Computed values

compound  space group  method  V/N [Å^3/atom]  observed
Pd2CuGa6  P-3m1  DFT (r2SCAN)  16.8  -
Na3LiNp2O6  P-1  DFT (r2SCAN)  13.7  -
KHgPuSe₃  Cmcm, no. 63  r²SCAN+rVV10  28.8  -
Co2MnNb4Se12  C2/m  r²SCAN+rVV10  21.3  -
K3ErSb2O6  P-3m1  DFT (r2SCAN)  18.5  -
KEu₂I₅  P2₁/c, no. 14  r²SCAN+rVV10  38.5  -
Fr₂KInBr₆  Fm3̄m, no. 225  r²SCAN+rVV10  37.7  -
Cs₂NiH₄F₁₀  P2₁/c, no. 14  r²SCAN+U  14.2  -
YRhPd₄  Cmmm, no. 65  DFT (r2SCAN)  17.4  -
Y₂PtGe₆  Amm2, no. 38  DFT (r2SCAN)  20.1  -
Cs2Mg3VF12  C2/m  r²SCAN+U  15.3  -
NaSn2SbCl8  P2/m  r²SCAN+rVV10  28.7  -
Fr₂RbGaF₆  Fm3̄m, no. 225  DFT (r2SCAN)  19.7  -
Ti₄Ru₅Sn  P4/mmm, no. 123  DFT (r2SCAN)  14.8  -
Rb2Hg(SeO3)2  R-3m  DFT (r2SCAN)  17.6  -
LiSnVCl₆  P3̄1c, no. 163  r²SCAN+U  24.0  -
Rb₈Rh₃O₈  C2/m, no. 12  r²SCAN+rVV10  23.0  -
La2Au3Ge  Pmm2  DFT (r2SCAN)  24.0  -
ScMgZn₁₁  C2/m, no. 12  DFT (r2SCAN)  15.2  -
BaSrGe₃  Cmmm, no. 65  DFT (r2SCAN)  31.0  -
PtAg₁₅  P6̄m2, no. 187  DFT (r2SCAN)  17.1  -
C₆H₆AgN₃O₄  P2₁/c, no. 14  r²SCAN+rVV10  9.8  volume = 10.22 Å³/atom (298 K, diffraction)
Ta₅Au  Cmmm, no. 65  DFT (r2SCAN)  17.7  -
Ce₂Ir₅B₂  R3̄m, no. 166  DFT (r2SCAN)  15.2  volume = 15.16 Å³/atom (diffraction)